Simulation summary

rhombohedral Sb4Te2Se (space group R-3m, no. 166) / DFT-PBEsol / density ρ: 6.557 g/cm^3 / average nearest-neighbor distance: 2.969 Å / lattice parameter along the a axis: 4.242 Å / unit cell dimension c: 40.04 Å / Sb-site bond distance averaged over the first neighbor shell: 2.966 Å
CdZnO2 (space group R3m), +2.25% shear strain between [11-20] and [0001] / DFT-PBEsol / energy relative to the unstrained structure: 0.378 meV per atom / shearing stress (τ): 0.386 GPa
monoclinic HfReSe4 (space group P2/m, no. 10), at 4 GPa / LAK / density of states within about 0.2 eV of the Fermi energy: 0.431 states/eV per atom
HfZrSe2Te2, sheet / DFT-PBE (remark: doubtful) / density of states within about 0.2 eV of the Fermi energy: 0.171 states/eV per atom
VCrI6, sheet / DFT-PBEsol / average nearest-neighbor distance: 2.694 Å / out-of-plane distance between the outermost atoms: 3.106 Å / lattice parameter along the a axis: 6.844 Å / average of the 2 shortest interatomic distances from the I site: 2.703 Å
tetragonal LiBaGaP2 (space group I-4m2, no. 119), +2% uniaxial strain along [001] / MACE-MPA-0 (machine-learned potential) / energy relative to the unstrained structure: 1.866 meV per atom / uniaxial stress (tension positive): 1.399 GPa
monoclinic Ba3Ti3O8 (space group C2/m, no. 12), +2% uniaxial strain along [100], other dimensions held / DFT-PBE / net magnetization: 0.14 Bohr magnetons per atom
rock-salt ZrN (space group Fm-3m) / DFT (LDA) / mean atomic volume: 11.6 Å³/atom [experiment: volume = 11.99 Å³/atom (diffraction)]